{"formula": "ideal beta-cristobalite GaPO₄", "xc": "HSE06", "formation energy [eV per atom]": -2.27, "expt.": "GaPO4 (trigonal, P3121): formation enthalpy = -1413 kJ/mol, or -2.441 eV/atom"}
{"formula": "NaIn₃P₂Te₂", "sg": "P4̄m2", "xc": "PBEsol", "volume [Å³ per atom]": 30.9}
{"formula": "HfZr₃CN₂", "sg": "Imm2", "case": "in the HfNb₃CN₂ lattice", "xc": "r²SCAN", "density of states within about 0.2 eV of the Fermi level [states/eV per atom]": 0.594}
{"formula": "ordered InTe₀.₅Se₀.₅", "sg": "P4mm", "xc": "PBEsol", "remark": "without LO-TO splitting", "highest zone-center phonon frequency [cm⁻¹]": 130}
{"formula": "Au₂ZnSiSe₂S₂", "sg": "C2", "xc": "HSE06", "remark": "doubtful: it relaxed to a cell whose proportions differ from the given one's by over 8%", "lowest optical phonon at the zone centre (negative if imaginary) [cm⁻¹]": 24.88}
{"formula": "Ca2Au", "sg": "Cmce", "xc": "r²SCAN", "longest distance from Ca to its first shell of neighbours [Å]": 2.957}
{"formula": "alpha-CO", "case": "under 1.5 GPa pressure", "xc": "HSE06+D3", "remark": "without LO-TO splitting", "highest zone-center phonon frequency [cm⁻¹]": 2241, "expt.": "CO (P213) at ambient pressure: highest zone-centre phonon = 2139 cm⁻¹ (Raman scattering)"}
{"formula": "ordered Al₂Hf₀.₅Ti₀.₅O₅", "sg": "Amm2", "xc": "SevenNet-l3i5 (machine-learned potential)", "volume [Å³ per atom]": 10.9}
{"formula": "ordered Cs₀.₅Rb₀.₅ZnI₃", "sg": "Cm", "xc": "DD-r2SCANH", "theoretical band gap [eV]": 5.62}
{"formula": "SnSi₂Ge₃", "sg": "Imm2", "xc": "HSE06", "formation energy [eV per atom]": 0.05}
{"formula": "Ge₁₃C", "sg": "I4̄m2", "xc": "PET-OMat-S (machine-learned potential)", "remark": "without LO-TO splitting", "highest zone-center phonon frequency [cm⁻¹]": 451}
{"formula": "2H delafossite AuAlO₂", "case": "in the InAlO₂ lattice", "xc": "HSE06", "theoretical smallest direct gap [eV]": 2.928}
{"formula": "3R-AgGaO₂", "case": "under uniaxial strain of -3% in the [11̄00] direction", "xc": "r²SCAN", "theoretical band gap [eV]": 1.02, "expt.": "unstrained AgGaO2 (3-layer polytype, R-3m): band gap = 2.5 eV (powder, diffuse reflectance)"}
{"formula": "ordered K₀.₅Rb₁.₅LiBi", "sg": "Pm", "xc": "HISS", "longitudinal speed of sound in a polycrystal [km/s]": 2.437, "transverse speed of sound in a polycrystal [km/s]": 1.364, "elastic Debye temperature [K]": 131.6}
{"formula": "InBF₄", "sg": "I4̄2m", "xc": "DD-RSH-CAM", "theoretical band gap [eV]": 7.58}
{"formula": "Ni₄AuSn₃", "sg": "P4/mmm", "xc": "SevenNet-l3i5 (machine-learned potential)", "formation energy [eV per atom]": -0.05}
{"formula": "ZnSiN₂", "sg": "R3̄m", "xc": "WC", "mean electron effective mass [electron masses]": 0.43}
{"formula": "AuGaSiSe₄", "sg": "I4̄", "xc": "r2SCAN+D3(BJ)", "mean electron effective mass [electron masses]": 0.17}
{"formula": "SbGa3N3As", "sg": "Cm", "xc": "LDA", "remark": "doubtful: it includes the strain energy of another functional's geometry", "formation energy [eV per atom]": -0.08}
{"formula": "27R-SiC", "sg": "R3m", "case": "under uniaxial strain of -2% in the [0001] direction", "xc": "r²SCAN", "energy relative to the unstrained cell [meV/atom]": 7.498, "uniaxial stress, positive in tension [GPa]": -11.73}
{"formula": "PoCl", "sg": "C2/m", "xc": "HISS", "theoretical smallest direct gap [eV]": 1.303}
{"formula": "Ti₂TaW₅", "sg": "C2/m", "xc": "PBEsol", "bulk modulus [GPa]": 247}
{"formula": "InSiTe₃", "sg": "P3̄1m", "xc": "MACE-MPA-0+D3(BJ) (machine-learned potential)", "remark": "without LO-TO splitting", "highest zone-center phonon frequency [cm⁻¹]": 492}
{"formula": "Ga2AlBP4", "sg": "R3m", "xc": "AM05", "volume [Å³ per atom]": 18.0}
{"formula": "TaIr2Ni", "sg": "P4/mmm", "xc": "r2SCAN+SOC", "theoretical band gap [eV]": 0.00}
{"formula": "BaPt2Sn2", "sg": "I4/mmm", "xc": "vdW-DF-cx", "density of states within about 0.2 eV of the Fermi level [states/eV per atom]": 0.570}
{"formula": "MoTiSiGe3", "sg": "C2", "xc": "AM05", "formation energy [eV per atom]": -0.42}
{"formula": "Ga₃N₂As", "sg": "P6₃mc", "xc": "sX-LDA", "theoretical band gap [eV]": 0.00}
{"formula": "TiS", "sg": "I4₁md", "xc": "CHGNet 0.3.0 (machine-learned potential)", "lowest optical phonon at the zone centre (negative if imaginary) [cm⁻¹]": 107.6}
{"formula": "ScIrZn2", "sg": "I4/mmm", "xc": "PBEsol", "remark": "without LO-TO splitting", "highest zone-center phonon frequency [cm⁻¹]": 292}
{"formula": "anatase TiO₂", "case": "under uniaxial strain of +0.5% in the [110] direction", "xc": "GFN1-xTB (tight binding)", "volume [Å³ per atom]": 10.2, "expt.": "unstrained TiO2 (I41/amd): volume = 11.35 Å³/atom (298 K, diffraction)"}
{"formula": "CaAl₂As₂", "sg": "R3̄m", "xc": "rSCAN", "theoretical smallest direct gap [eV]": 1.385}